Calculations on AlAs$_{2}$Ga [F$\bar{4}$3m, No. 216] with PBEsol yield a volume of 22.8 Å³ per atom.
With LDA, we obtain for gray Se a calculated band gap of 0.90 eV. Experiment gives it a band gap of 1.8 eV (298 K).
With PBEsol, we obtain for A15 Mo3Si [Pm-3n] a formation energy of -0.37 eV per atom. Measurements on it find a formation enthalpy of -125.2 kJ/mol, or -0.3244 eV/atom (298 K, combustion calorimetry).
Calculations on BaO$_{6}$SrTa$_{2}$ [Amm2, No. 38] (+2.4% strain along [100], no Poisson relaxation) with PBEsol yield an energy relative to the unstrained cell of 7.885 meV/atom and a uniaxial stress, positive in tension of 8.011 GPa.
With rVV10, we obtain for 1T-S$_{2}$V a volume of 17.7 Å³ per atom.
With LDA, we obtain for AlIn$_{3}$N$_{4}$ [Pc, No. 7] a mean electron effective mass of 0.09 electron masses.
Calculations on CrNbO$_{6}$PbSr [F$\bar{4}$3m, No. 216] ((001) biaxial strain, ε = -2.25%) with HSE06 yield a largest spin moment on one atom of 2.808 μB.
With PBE, we obtain for Co$_{6}$MoTa [P4/mmm, No. 123] (P = 7.5 GPa) a density of states within about 0.2 eV of the Fermi level of 0.909 states/eV per atom.
With RPBE, we obtain for rock-salt ClCs [Fm$\bar{3}$m, No. 225] (remark: without LO-TO splitting) a highest zone-center phonon frequency of 70 cm⁻¹. As measured, ClCs (Pm-3m) has a highest zone-centre phonon of 101 cm⁻¹ (film, far-infrared transmission).
With PBE+D3(BJ), we obtain for Sn4S5Se3 [P3m1] (-1.5% biaxial strain in the (0001) plane) a volume of 23.3 Å³ per atom.
Calculations on HfZr3O8 [P-4m2] (-0.75% biaxial strain in the (001) plane) with PBE yield a strain normal to the (001) plane of 0.328 %.
With PBEsol, we obtain for P$_{2}$TaV [Pmm2, No. 25] a density of 8.563 g/cm³, a mean distance to the nearest neighbour of 2.422 Å, a lattice constant a of 3.191 Å, a lattice constant b of 3.231 Å, a lattice constant c of 5.528 Å and a mean distance from the V site to its 6 nearest neighbours of 2.409 Å.
Calculations on CrSe$_{4}$V [Imma, No. 74] with PBEsol (remark: doubtful: it includes the strain energy of another functional's geometry) yield a formation energy of -0.51 eV per atom.
Calculations on Ag [Fm$\bar{3}$m, No. 225] with rSCAN yield a volume of 17.3 Å³ per atom. Measurements on it find a volume of 17.06 Å³/atom (diffraction).
With GLLB-SC, we obtain for Mo4SSeTe6 [Pm, monoclinic] a mean electron effective mass of 0.79 electron masses.
With WC, we obtain for rock-salt NZr (uniaxial strain ε = +1% along [111]) a density of states within about 0.2 eV of the Fermi level of 0.326 states/eV per atom and a mean Fermi velocity of 10.29 10⁵ m/s.